First-principles data

Crystal	Symmetry	observed	Functional	Remark	Result
hexagonal close-packed Tc	-	a = 2.741, c = 4.399 Å	PBEsol	-	lattice constant a 2.724 angstrom; unit cell dimension c 4.358 angstrom
Tl3TaS4	#217	a = 7.67 Å (diffraction)	optB88-vdW	-	lattice constant a 7.734 angstrom
Nd10OSe14	#142	a = 15.598, c = 20.629 Å (293 K, diffraction)	LDA	-	lattice constant a 15.377 angstrom; unit cell dimension c 20.314 angstrom
ScAg2	#139	a = 3.519, c = 8.992 Å (MoSi2 type)	vdW-DF-cx	-	lattice constant a 3.506 angstrom; unit cell dimension c 8.829 angstrom
bromellite (BeO)	-	a = 2.698 Å	HSE06	-	lattice constant a 2.686 angstrom; unit cell dimension c 4.359 angstrom
L12 TaRh3	#221	a = 3.86 Å	BLYP	-	lattice constant a 3.950 angstrom
rock-salt LuN	-	a = 4.76 Å	optB86b-vdW	-	lattice constant a 4.733 angstrom
Cs2SnI6 double perovskite	-	a = 11.628 Å (cubic, powder, 298 K, XRD Rietveld refinement)	PBE	-	lattice constant a 12.045 angstrom
Ag2CrO4	Pnma	a = 10.065, b = 7.013, c = 5.538 Å (powder X-ray diffraction, on the paper's own axes)	PBE0	-	lattice constant a 10.231 angstrom; lattice parameter b 6.991 angstrom; unit cell dimension c 5.650 angstrom
Li3Al2	R-3m	a = 4.508, c = 14.259 Å	PBE	-	lattice constant a 4.458 angstrom; unit cell dimension c 14.054 angstrom
CsCl-type HoRh	-	a = 3.377 Å (diffraction)	LDA	-	lattice constant a 3.319 angstrom
β-NiAl	-	a = 2.881 Å (B2)	revTPSS	-	lattice constant a 2.861 angstrom
monoclinic CrCl3	-	a = 5.959, b = 10.321, c = 6.114 Å (monoclinic layered, 298 K, single crystal diffraction, on the paper's own axes)	revTPSS	-	lattice constant a 6.017 angstrom; lattice parameter b 10.421 angstrom; unit cell dimension c 7.539 angstrom; lattice angle β 104.44 degrees
D0a NbNi3	-	a = 4.26, b = 5.116, c = 4.565 Å (diffraction, on the paper's own axes)	r²SCAN	-	lattice constant a 4.213 angstrom; unit cell dimension c 4.511 angstrom
rock-salt GdN	-	a = 4.998 Å (rocksalt)	r²SCAN	-	lattice constant a 4.974 angstrom
cotunnite-type SrH2	Pnma	a = 6.361, b = 3.857, c = 7.303 Å (293 K, diffraction, on the paper's own axes)	HSEsol	-	lattice constant a 6.262 angstrom; lattice parameter b 3.810 angstrom; unit cell dimension c 7.212 angstrom
NbSe3	P21/m	-	optB86b-vdW	-	lattice constant a 10.071 angstrom; lattice parameter b 3.483 angstrom; unit cell dimension c 15.577 angstrom; lattice angle β 108.19 degrees
spinel MnCr2S4	-	a = 10.05 Å (spinel structure)	PBE+D3	D3 may have made this false	lattice constant a 9.976 angstrom
Pb5S2I6	#12	a = 14.338, b = 4.437, c = 14.552 Å (single crystal, single-crystal X-ray diffraction, on the paper's own axes)	HSEsol	-	lattice constant a 14.402 angstrom; lattice parameter b 4.415 angstrom; unit cell dimension c 14.570 angstrom; lattice angle β 98.24 degrees
NaCl-type BaO	-	a = 5.53 Å (rock salt)	r²SCAN	-	lattice constant a 5.576 angstrom
TlInP2Se6	#2	-	r²SCAN	-	lattice constant a 6.532 angstrom; lattice parameter b 7.839 angstrom; unit cell dimension c 12.267 angstrom; interaxial angle alpha 101.51 degrees; lattice angle β 93.66 degrees; lattice angle γ 111.76 degrees
Bi2O2Se	#139	a = 3.88, c = 12.16 Å (tetragonal layered)	revPBE	-	lattice constant a 3.950 angstrom; unit cell dimension c 12.524 angstrom
C15 MgCu2	-	a = 7.02 Å (Cu2Mg type)	HSEsol	-	lattice constant a 6.987 angstrom
MnSO4	#63	a = 5.267, b = 8.046, c = 6.848 Å (diffraction, on the paper's own axes)	r²SCAN	-	lattice constant a 5.289 angstrom; lattice parameter b 8.065 angstrom; unit cell dimension c 6.779 angstrom
alpha-Cr	-	a = 2.88 Å (bcc, 298 K)	revPBE	-	lattice constant a 2.894 angstrom
stannite Cu2ZnGeSe4	-	a = 5.61, c = 11.047 Å (stannite, 300 K)	rVV10	-	lattice constant a 5.693 angstrom; unit cell dimension c 11.396 angstrom
cubic CaF2	-	a = 5.46 Å (host lattice for dilute Eu2+ doping)	r2SCAN-L	-	lattice constant a 5.435 angstrom
tetragonal Zn3P2	-	a = 8.11, c = 11.47 Å (Zn3P2 type)	SCAN	-	lattice constant a 8.000 angstrom; unit cell dimension c 11.282 angstrom
B11 TiAg	P4/nmm	a = 2.903 Å	BLYP	-	lattice constant a 2.965 angstrom; unit cell dimension c 8.379 angstrom
hcp Co	P63/mmc	a = 2.51, c = 4.07 Å (hcp)	r2SCAN+D4	-	lattice constant a 2.465 angstrom; unit cell dimension c 4.005 angstrom
B19 TiPd	#51	a = 4.56 Å (powder, X-ray diffraction, on the paper's own axes)	BEEF-vdW	-	lattice constant a 4.612 angstrom; lattice parameter b 2.815 angstrom; unit cell dimension c 4.910 angstrom
rock-salt PbTe	Fm-3m	a = 6.462 Å (298 K)	LAK	-	lattice constant a 6.712 angstrom